Simulation summary

r²SCAN+rVV10 predicts that NaInI4 (space group P2_1/c) has a V/N of 41 Å³/atom. In experiments on NaInI4 (P21/c), the volume is 42.34 Å³/atom (diffraction). r2SCAN meta-GGA gives CuRhSe2 (space group P3m1) a V/N of 19 Å³/atom. r²SCAN+rVV10 predicts that CsRb3AuCl3 (space group Pm-3m) has a V/N of 38 Å³/atom. HSEsol predicts that TmAgTe2 (space group P-3m1) has a V/N of 27 Å³/atom. DFT (PBE) gives U6Ni (space group I4/mcm) a V/N of 19 Å³/atom. In experiments on it, the volume is 20.01 Å³/atom (diffraction). r²SCAN+rVV10 predicts that NiCrO4 (space group Cmcm) has a V/N of 11 Å³/atom. When NiCrO4 (Cmcm) is measured, the volume is 11.51 Å³/atom (diffraction). r2SCAN meta-GGA predicts that Si2(CN2)N2 (space group Aea2) has a V/N of 13 Å³/atom. r²SCAN+rVV10 predicts that Mg2PCl (space group Pna2_1) has a V/N of 24 Å³/atom. r²SCAN+rVV10 predicts that As2PoTe2 (space group C2/m) has a V/N of 30 Å³/atom. DFT (PBE) gives Li13Sn5 (space group P-3m1) a V/N of 18 Å³/atom. As measured, Li13Sn5 (P-3m1) has a volume of 18.20 Å³/atom (diffraction). DFT-LDA gives BaSn2 (space group P-3m1) a V/N of 33 Å³/atom. Measurements on it find a volume of 34.65 Å³/atom (293 K, diffraction). r²SCAN+rVV10 gives Y4GeTe4 (space group P-3m1) a V/N of 31 Å³/atom. DFT (PBE) gives Cs2CuBi (space group Cmcm) a V/N of 44 Å³/atom. r²SCAN+U gives AgUF6 (space group P4_2/mcm) a V/N of 16 Å³/atom. r²SCAN+rVV10 predicts that Pd3BrCl5 (space group Cm) has a V/N of 24 Å³/atom. DFT (PBE) predicts that RbTaB2O6 (space group Pmn2_1) has a V/N of 15 Å³/atom. r2SCAN meta-GGA gives Cr(SeO3)2 (space group P-3) a V/N of 14 Å³/atom. DFT (PBE) predicts that LaBC8 (space group C2/m) has a V/N of 12 Å³/atom. DFT (PBE) predicts that perovskite Ti3AlC has a V/N of 15 Å³/atom. r²SCAN+U gives Mn2B6O11 (space group P4bm) a V/N of 8 Å³/atom. r²SCANh predicts that Mg2HfTiO6 (space group R3) has a V/N of 11 Å³/atom. r²SCAN+rVV10 predicts that BaY2S4 (space group C2/m) has a V/N of 26 Å³/atom. HSEsol gives BaTiSe3 (space group P6_3mc) a V/N of 25 Å³/atom. r²SCAN+rVV10 gives CsSiIO6 (space group P312) a V/N of 16 Å³/atom.